{"compound": "cubic ZnSO4", "space_group": "F-43m", "method": "PET-OMat-S (machine-learned potential)", "V/N [A^3/atom]": 20.2, "lab value": "ZnSO4 (Pnma): volume = 11.55 Å³/atom (diffraction)"}
{"compound": "trigonal MnH2O2", "space_group": "P-3m1", "system": "same cell size and shape as MgH2O2", "method": "rev-vdW-DF2", "isotropic shear modulus μ (Hill approximation) [GPa]": 34.69, "Young's modulus E in the Hill approximation [GPa]": 91.32, "elastic stiffness coefficient c11 [GPa]": 162.6, "elastic stiffness coefficient c12 [GPa]": 83.95, "elastic stiffness coefficient c13 [GPa]": 46.49, "elastic stiffness coefficient c33 [GPa]": 102.1}
{"compound": "beta-HgS", "space_group": "F-43m", "method": "DFT-r2SCAN", "V/N [A^3/atom]": 26.3, "lab value": "volume = 25.05 Å³/atom (diffraction)"}
{"compound": "monoclinic NiPtGeSi", "space_group": "Pm", "system": "at p = 15 GPa", "method": "DFT-PBE", "cell length a [Å]": 5.336, "lattice parameter b [Å]": 3.471, "cell parameter along the c axis [Å]": 5.807, "D_calc [g/cc]": 10.95, "average distance from each atom to its closest neighbor [Å]": 2.331, "shortest Ge–neighbor distance in the first coordination shell [Å]": 2.297}
{"compound": "rock-salt AlAs", "space_group": "Fm-3m", "method": "DFT-r2SCAN", "D_calc [g/cc]": 4.652, "average distance from each atom to its closest neighbor [Å]": 2.630, "cell length a [Å]": 5.260, "closest interatomic contact involving aluminum [Å]": 2.630, "lab value": "AlAs (F-43m): density = 3.729 g/cm³ (300 K)"}
{"compound": "monoclinic Nb2TaPO10", "space_group": "Pm", "method": "DFT-r2SCAN", "remark": "doubtful", "hole conductivity effective mass (directional harmonic mean) [m0]": 6.897}
{"compound": "hexagonal InTe", "space_group": "P63/mmc", "system": "+1.6% uniaxial deformation along [11-20]", "method": "DFT (LDA)", "lowest Γ-point phonon frequency excluding acoustic modes (imaginary reported as negative) [cm⁻¹]": 19.35}
{"compound": "orthorhombic AuCoTiLa", "space_group": "Amm2", "method": "LAK", "mean density of states in a window of roughly ±0.2 eV centred on E_F [states/eV per atom]": 0.892, "average electron speed at the Fermi level [10⁵ m/s]": 2.713}
{"compound": "K2Hg2PSb", "space_group": "P-6m2", "method": "DFT-PBEsol", "D_calc [g/cc]": 5.673, "average distance from each atom to its closest neighbor [Å]": 2.963, "cell length a [Å]": 4.623, "cell parameter along the c axis [Å]": 9.998, "⟨d⟩ from the P site to its 3 NNs [Å]": 2.669}
{"compound": "orthorhombic Hf2LuKO6", "space_group": "Pmm2", "method": "DFT-PBE", "average electron effective mass [m0]": 0.56}
{"compound": "rhombohedral SnMn3N", "space_group": "R-3m", "system": "(0001) plane strained biaxially by +1.6%", "method": "DFT (LDA)", "mean density of states in a window of roughly ±0.4 eV centred on E_F [states/eV per atom]": 0.624, "highest spin moment of any atom [Bohr magnetons]": 3.036, "lab value": "unstrained SnMn3N (T1 tetragonal (c/a > 1)): ordered moment = 3.5 μB (for Mn, Mn(III) site, approximate, preliminary data, neutron diffraction)"}
{"compound": "orthorhombic GaSb", "space_group": "Pmmn", "method": "DFT-PBE", "calculated electronic band gap [eV]": 0.00, "lab value": "GaSb (zincblende, F-43m): band gap = 0.73 eV (300 K)"}
{"compound": "Sr2HfTiO6", "space_group": "I4/m", "method": "DFT-PBE", "remark": "doubtful", "average electron effective mass [m0]": 0.79}
{"compound": "hexagonal HfPt6Si2", "space_group": "P-6", "system": "at p = 9 GPa", "method": "DFT-PBEsol", "cell length a [Å]": 6.759, "cell parameter along the c axis [Å]": 3.365, "D_calc [g/cc]": 17.53, "average distance from each atom to its closest neighbor [Å]": 2.514, "⟨d⟩ from the Hf site to its 3 NNs [Å]": 2.564}
{"compound": "Zn3Mg3N4", "space_group": "P2/m", "method": "DFT-PBEsol", "average electron effective mass [m0]": 0.20}
{"compound": "monoclinic Ge2SiN4", "space_group": "P21/m", "system": "+1% uniaxial deformation along [100]", "method": "HSE06@PBE", "calculated electronic band gap [eV]": 4.21}
{"compound": "ZnCdTe2", "space_group": "P3m1", "system": "-1.5% uniaxial strain along [11-20]", "method": "DFT-PBE", "average lateral strain [%]": 0.436}
{"compound": "Hf2ZrTiN4", "space_group": "Cmmm", "system": "at 8 GPa", "method": "PET-MAD-S 1.6 (machine-learned potential)", "V/N [A^3/atom]": 10.9}
{"compound": "dhcp Al", "space_group": "P63/mmc", "system": "+3% biaxial strain in (0001), no Poisson relaxation", "method": "revPBE", "calculated electronic band gap [eV]": 0.00, "lab value": "unstrained Al (Fm-3m): band gap = 0 eV (a metal, no gap)"}
{"compound": "Rb2Pt3S4", "space_group": "Fmmm", "method": "DFT-PBE", "V/N [A^3/atom]": 26.3, "lab value": "volume = 25.59 Å³/atom (diffraction)"}
{"compound": "monoclinic Sn7Mn2Ca6", "space_group": "C2/m", "method": "DFT-PBE", "heat of formation [eV atom⁻¹]": -0.47}
{"compound": "orthorhombic AlInO3", "space_group": "Imma", "system": "at p = 9 GPa", "method": "PET-MAD-S 1.6 (machine-learned potential)", "V/N [A^3/atom]": 9.5}
{"compound": "cubic Pb3La", "space_group": "Pm-3m", "method": "DFT (LDA)", "V/N [A^3/atom]": 28.1, "lab value": "volume = 29.52 Å³/atom (diffraction)"}
{"compound": "orthorhombic VZnCsF6", "space_group": "Imma", "method": "PBE+U", "highest spin moment of any atom [Bohr magnetons]": 1.900}
{"compound": "tetragonal LaNaCs2Cl6", "space_group": "P4/mmm", "system": "at p = 4 GPa", "method": "HSE06@PBE", "calculated electronic band gap [eV]": 5.28}
{"compound": "trigonal SnSi5", "space_group": "P3m1", "system": "(0001) plane strained biaxially by -0.5%", "method": "GFN1-xTB (tight binding)", "remark": "without LO-TO splitting", "ω_max(Γ) [cm⁻¹]": 469}
{"compound": "trigonal Ag5Au4Sb3", "space_group": "P3m1", "method": "DFT-PBEsol", "heat of formation [eV atom⁻¹]": 0.05}
{"compound": "rhombohedral FeMnBi2O6", "space_group": "R3", "system": "(0001) plane strained biaxially by +1.5%", "method": "SevenNet-l3i5 (machine-learned potential)", "V/N [A^3/atom]": 13.2}
{"compound": "beta-Ge3N4", "space_group": "P63/m", "system": "started as P63/m", "method": "DFT-r2SCAN", "remark": "doubtful: it includes the strain energy of another functional's geometry", "heat of formation [eV atom⁻¹]": -0.16, "lab value": "Ge3N4 (phase not stated): formation enthalpy = -65.3 kJ/mol (298 K)"}
{"compound": "LiZr2NiIn", "space_group": "Cmmm", "system": "-0.5% biaxial strain in the (001) plane", "method": "DFT (LDA)", "calculated electronic band gap [eV]": 0.00}
{"compound": "tetragonal ZrSrO3", "space_group": "P4/mbm", "method": "HSE06@PBE", "calculated electronic band gap [eV]": 5.19}
{"compound": "Cs6NiCdO2", "space_group": "P-6m2", "system": "-1.5% biaxial strain in the (10-10) plane", "method": "DFT-PBEsol", "remark": "doubtful: the cells may be in different spin or electronic states, so their differences needn't come from the stated change", "magnetic moment [μ_B/atom]": 0.01}